cesium zirconium molybdenum oxide (Cs₂ZrMoO₆) (Fm3̄m, No. 225) by r2SCAN meta-GGA → rigidity modulus 90 GPa, Young's modulus 227 GPa
B₂AsP (I4̄2d, No. 122) by r²SCAN+rVV10 → rigidity modulus 155 GPa, Young's modulus 351 GPa
yttrium aluminum boride (YAlB₄) (P4/mmm, No. 123) by r2SCAN meta-GGA → rigidity modulus 120 GPa, Young's modulus 291 GPa
PrH3 (C2/m) by r2SCAN meta-GGA → rigidity modulus 41 GPa, Young's modulus 104 GPa
YFeAl (Imma) by r2SCAN meta-GGA → rigidity modulus 54 GPa, Young's modulus 134 GPa
ordered Cd₀.₅Zn₀.₅GeAs₂ (I4̄2m, No. 121) by r²SCAN+rVV10 → rigidity modulus 34 GPa, Young's modulus 87 GPa
TeSe (P1, No. 1) by r²SCAN+rVV10 → rigidity modulus 14 GPa, Young's modulus 35 GPa
nickel iron tantalum oxide (NiFe₂TaO₆) (P1, No. 1) by r²SCAN+U → rigidity modulus 70 GPa, Young's modulus 187 GPa
Rb3SbTe3Se (R3m) by r²SCAN+rVV10 → rigidity modulus 4 GPa, Young's modulus 10 GPa
MnSiN2 (Pna21) by r2SCAN meta-GGA → rigidity modulus 97 GPa, Young's modulus 249 GPa
Cr₃Si₄O₁₂ (P2₁, No. 4) by r²SCAN+U+rVV10 → rigidity modulus 80 GPa, Young's modulus 203 GPa
CsFeSe2 (C2/c) by r²SCAN+rVV10 → rigidity modulus 12 GPa, Young's modulus 30 GPa
bismuth chromium oxide (BiCr₂O₅) (P2₁2₁2₁, No. 19) by r2SCAN meta-GGA → rigidity modulus 65 GPa, Young's modulus 160 GPa
baria (P4̄3m, No. 215) by r2SCAN meta-GGA → rigidity modulus 11 GPa, Young's modulus 29 GPa; vs measured: BaO (Fm-3m): shear modulus 35.4 GPa
KSrNbMoO₆ (Fddd, No. 70) by r2SCAN meta-GGA → rigidity modulus 110 GPa, Young's modulus 277 GPa
Cs4Pb8Sn (I4mm) by r²SCAN+rVV10 → rigidity modulus 3 GPa, Young's modulus 8 GPa
niobium manganese carbide (Nb₃Mn₃C) (I4₁md, No. 109) by r2SCAN meta-GGA → rigidity modulus 117 GPa, Young's modulus 279 GPa
Ag2Fe4S7 (P21) by r2SCAN meta-GGA → rigidity modulus 16 GPa, Young's modulus 41 GPa
Pd-Cu compound Pd₁₃Cu₁₉ (Fm3̄m, No. 225) by r2SCAN meta-GGA → rigidity modulus 47 GPa, Young's modulus 128 GPa
tantalum iron carbide (Ta₂Fe₆C) (I4/mmm, No. 139) by r2SCAN meta-GGA → rigidity modulus 83 GPa, Young's modulus 219 GPa
manganese nickel hydride (Mn₂Ni₂H) (Cmce, No. 64) by r2SCAN meta-GGA → rigidity modulus 81 GPa, Young's modulus 204 GPa
manganese hafnium tin oxide (Mn₂HfSnO₆) (R3, No. 146) by r²SCAN+U+rVV10 → rigidity modulus 59 GPa, Young's modulus 157 GPa
titanium technetium oxide (Ti₂TcO₆) (Pnnm, No. 58) by r2SCAN meta-GGA → rigidity modulus 106 GPa, Young's modulus 278 GPa
Sc-Fe-Ru compound Sc₃FeRu₄ (P4/mmm, No. 123) by r2SCAN meta-GGA → rigidity modulus 71 GPa, Young's modulus 186 GPa